{"formula": "La2Pd3ZnGe4", "sg": "P-4m2", "case": "neutral Zn interstitial, 30-atom cell", "xc": "DFT (r2SCAN)", "average DOS within approximately ±0.4 eV of the Fermi level [states/eV per atom]": 0.353}
{"formula": "SrCaAg", "sg": "C2/m, No. 12", "xc": "DFT (r2SCAN)", "average DOS within approximately ±0.2 eV of the Fermi level [states/eV per atom]": 0.717}
{"formula": "CdZnPb2As4", "sg": "I-4, No. 82", "xc": "PET-OMAD-S (machine-learned potential)", "G_Hill [GPa]": 20.29, "Hill-averaged Young's modulus [GPa]": 53.34, "C11 [GPa]": 65.17, "C12 [GPa]": 38.57, "C13 [GPa]": 39.35, "C33 [GPa]": 67.02}
{"formula": "LaPtAuAl2", "case": "(100) thin film, about 9 Å thick (on the ordered crystal's own axes), with Ga for the outermost Al", "xc": "DFT-PBEsol", "average distance from each atom to its closest neighbor [Å]": 2.631, "separation of the outermost nuclei along the surface normal [Å]": 6.897, "nearest-neighbor distance between a substituted site and the rest of the film [Å]": 2.522}
{"formula": "WTiSi2(100) surface", "sg": "Pmn21, No. 31", "case": "7.9 Å film", "xc": "DFT-PBEsol", "theoretical electronic band gap [eV]": 0.00}
{"formula": "BaMnP2S8(11-20) surface", "sg": "P-3, No. 147", "case": "8.7 Å film", "xc": "PBEsol+U", "highest spin moment of any atom [μ_B]": 4.188}
{"formula": "BaGaSnH", "sg": "P3m1, No. 156", "case": "Bi_Sn defect, 1 in 9", "xc": "PET-MAD-S 1.6 (machine-learned potential)", "substitution energy [eV]": -0.08}
{"formula": "Na2AcYS4", "sg": "P2/m, No. 10", "case": "As_S defect (next to 2 Ac, 3 Na and 1 Y), 1 in 16", "xc": "hybrid DFT (HSE06)", "theoretical widest band gap in the vicinity of the Fermi level [eV]": 1.376, "theoretical ε(lowest unoccupied) − ε(highest occupied) [eV]": 0.800, "cell spin magnetic moment [μ_B]": 1}
{"formula": "Ni5Zn2As", "sg": "I4/mmm", "case": "(100) surface, 5.4 Å film", "xc": "DFT (LDA)", "WF [eV]": 4.88}
{"formula": "BaPd2Sb2", "sg": "P4/nmm", "case": "(100) surface, 4.7 Å film", "xc": "DFT-PBEsol", "surface energy per unit area [J/m²]": 0.71}
{"formula": "Ti2GaN MAX phase", "case": "Ta_Ti defect, 1 in 16", "xc": "DFT (r2SCAN)", "average DOS within approximately ±0.4 eV of the Fermi level [states/eV per atom]": 0.410}
{"formula": "dibarium trisilicate(001) surface", "sg": "P21/c, No. 14", "case": "13.9 Å film", "xc": "DFT (r2SCAN)", "ionization energy [eV]": 3.57}
{"formula": "Ga4Al11SiP4Sb12", "sg": "Cm, No. 8", "xc": "DFT (LDA)", "theoretical widest band gap in the vicinity of the Fermi level [eV]": 0.285, "theoretical ε(lowest unoccupied) − ε(highest occupied) [eV]": 0.000}
{"formula": "1T-vanadium disulfide", "sg": "P-3m1, No. 164", "case": "Te_V defect, 1 in 9", "xc": "rVV10", "lattice constant a [Å]": 3.352, "unit cell dimension c [Å]": 5.746, "doped-site bond distance d_avg, averaged over the 6 nearest neighbours [Å]": 2.547, "change in cell volume per atom [%]": 5.392}
{"formula": "Zr3Fe", "sg": "Cmcm, No. 63", "xc": "SevenNet-0 (machine-learned potential)", "cell volume per atom [Å³ per atom]": 20.0, "expt.": "volume = 20.09 Å³/atom (diffraction)"}
{"formula": "Ti3FeCoIr", "sg": "I4/mmm, No. 139", "xc": "DFT (LDA)", "net spin moment [Bohr magnetons per atom]": 0.23}
{"formula": "Sc4Ir2Au", "sg": "R-3m", "xc": "LAK", "average DOS within approximately ±0.4 eV of the Fermi level [states/eV per atom]": 0.500}
{"formula": "CaHfV2O8(100) surface", "sg": "I-4m2, No. 119", "case": "10.5 Å film", "xc": "DFT-PBEsol", "ionization energy [eV]": 7.40}
{"formula": "Ca2ZnNAs(010) surface", "sg": "P21/m, No. 11", "case": "3.8 Å film", "xc": "DFT (r2SCAN)", "electron affinity [eV]": 2.07}
{"formula": "La6RhCo2(11-20) surface", "sg": "P-31m, No. 162", "case": "10.4 Å film", "xc": "HISS", "average DOS within approximately ±0.2 eV of the Fermi level [states/eV per atom]": 0.751}
{"formula": "As2Se3", "sg": "C2/m", "case": "Ti substituting for As (6-fold site), 12.5% Ti", "xc": "r2SCANh", "theoretical ε(lowest unoccupied) − ε(highest occupied) [eV]": 0.606, "cell spin magnetic moment [μ_B]": 1, "highest spin moment of any atom [μ_B]": 0.883}
{"formula": "V4C3", "sg": "Cmmm, No. 65", "case": "v_C× defect (site 1 of 2), 28-atom cell", "xc": "DFT-PBEsol", "average DOS within approximately ±0.4 eV of the Fermi level [states/eV per atom]": 0.650}
{"formula": "Pd6Se7Cl", "sg": "P21/m", "case": "middle pair", "xc": "DFT (LDA)", "average DOS within approximately ±0.4 eV of the Fermi level [states/eV per atom]": 0.578}
{"formula": "Ti3V2N4(001) surface", "sg": "C2/m, No. 12", "case": "6.2 Å film", "xc": "PET-OMAD-S (machine-learned potential)", "surface energy per unit area [J/m²]": 2.20}